{"compound": "hexagonal close-packed Tm", "observed": "saturation moment per atom 7.14 μB (low-temperature saturation magnetization)", "method": "vdW-DF-cx", "remark": "4f moments left out", "net magnetic moment μ [Bohr magnetons per atom]": 0.00}
{"compound": "O'3-NaNiO₂", "method": "PBE+D3", "remark": "in its own antiferromagnetic order", "net magnetic moment μ [Bohr magnetons per atom]": 0.00}
{"compound": "Heusler Co₂FeGe", "space_group": "#225", "observed": "saturation moment per atom 1.42 μB (polycrystal, saturation magnetisation at 5 K)", "method": "AM05", "net magnetic moment μ [Bohr magnetons per atom]": 1.34}
{"compound": "1T-TiTe₂", "space_group": "#164", "method": "r2SCANh", "net magnetic moment μ [Bohr magnetons per atom]": 0.00}
{"compound": "pyrite-type MnSe₂", "observed": "MnSe2 (P-3m1): saturation moment per atom 1.3 μB (monolayer, film, approximate, MBE-grown on GaSe-seeded GaAs)", "method": "BLYP", "remark": "in its own antiferromagnetic order", "net magnetic moment μ [Bohr magnetons per atom]": 0.00}
{"compound": "FeOCl", "space_group": "Pmmn", "method": "revPBE+D3", "remark": "D3 may have made this false; in its own antiferromagnetic order", "net magnetic moment μ [Bohr magnetons per atom]": 0.00}
{"compound": "Sc5Pb3", "space_group": "P63/mcm", "method": "HSE", "net magnetic moment μ [Bohr magnetons per atom]": 0.05}
{"compound": "perovskite KCuF₃", "space_group": "#140", "method": "LAK", "remark": "in its own antiferromagnetic order", "net magnetic moment μ [Bohr magnetons per atom]": 0.00}
{"compound": "intermetallic LaOs₂", "space_group": "#194", "method": "LAK", "remark": "in its own antiferromagnetic order", "net magnetic moment μ [Bohr magnetons per atom]": 0.00}
{"compound": "hauerite (MnS2)", "space_group": "Pa-3", "method": "GGA-PBEsol", "net magnetic moment μ [Bohr magnetons per atom]": 0.33}
{"compound": "CoPS3", "space_group": "C2/m", "method": "LAK", "remark": "in its own antiferromagnetic order", "net magnetic moment μ [Bohr magnetons per atom]": 0.00}
{"compound": "intermetallic PrNi₅", "space_group": "#191", "method": "OFR2", "remark": "4f moments left out", "net magnetic moment μ [Bohr magnetons per atom]": 0.26}